| Crystal | Symmetry | Case | Theory | Remark | Volume per atom [Å³ per atom] | experiment |
|---|---|---|---|---|---|---|
| TiW2Mo4Al | R3m | R3m order with 50% unlike pairs | PET-OMat-S (machine-learned potential) | - | 15.7 | - |
| BeZnSe2 | Cc | - | DFT-PBEsol | doubtful: it relaxed to a cell whose proportions differ from the given one's by over 8% | 19.5 | - |
| antimony selenobromide | P3m1 | P3m1-ordered, unlike-pair fraction 38% | r2SCAN+D3(BJ) | - | 30.0 | - |
| C5H7N11O6 | P-1 | at 4 GPa | r2SCAN+D3(BJ) | - | 8.4 | C5H7N11O6 (P-1) at ambient pressure: volume = 9.97 Å³/atom (150 K, diffraction) |